When bulk SiO2 (quartz, P3121) is measured, the band gap is 9.0 eV (approximate). HSEsol predicts that a (001) slab of low cristobalite (silicon(IV) oxide) (t_film = 5.2 Å) has a calculated energy gap of 5.12 eV.
MACE-MPA-0 (machine-learned potential) gives a (10-10)-oriented wurtzite cadmium(II) telluride surface (P6_3mc) (t_film = 8.1 Å) an E_surf of 0.15 J/m^2.
WC predicts that the Zn_Bi defect in a sheet of dibismuth tritelluride (25% Zn doping) (remark: doubtful) has a vacuum work function of 5.48 eV.
GGA-PBE gives a neutral O interstitial in Hf2Mo2C3 (R3m) (28-atom cell) a maximum atomic displacement in the host lattice of 0.187 Å.
GGA-PBE gives zinc-blende Sn0.5Ge0.5 a DOS within ~0.4 eV of EF of 0.067 states/eV per atom.
GGA-PBE predicts that a (001)-oriented film of VPt2 intermetallic (ca. 13 Å thick, outermost platinum exchanged for nickel) has a vacuum work function of 4.71 eV.
Experiment gives MgO (Fm-3m) a volume of 9.44 Å³/atom (diffraction). GGA-PBE predicts that B4 magnesium monoxide has a mean atomic volume of 12.1 A^3/atom.
r²SCAN gives the V_N^0 defect (site 8 of 8) in monoclinic tantalum tungsten nitride TaW7N8 (Pm) (cell size N_atoms = 32) a DOS within ~0.4 eV of EF of 0.409 states/eV per atom.
GGA-PBE predicts that tetragonal iron copper palladium nitride Fe5CuPd2N2 (I4/mmm) has a mean atomic volume of 11.6 A^3/atom.
PW91 predicts that K4Na4AsPCl2 (Pm) has an enthalpy of formation of -0.84 eV/atom.
GGA-PBE gives hexagonal titanium palladium germanide TiPdGe (P-62m) a DOS within ~0.4 eV of EF of 0.615 states/eV per atom.
optB88-vdW predicts that the (11-20) surface of PtCuAl4 (R-3m) (6.2 Å film) (remark: doubtful) has a DOS within ~0.2 eV of EF of 0.415 states/eV per atom.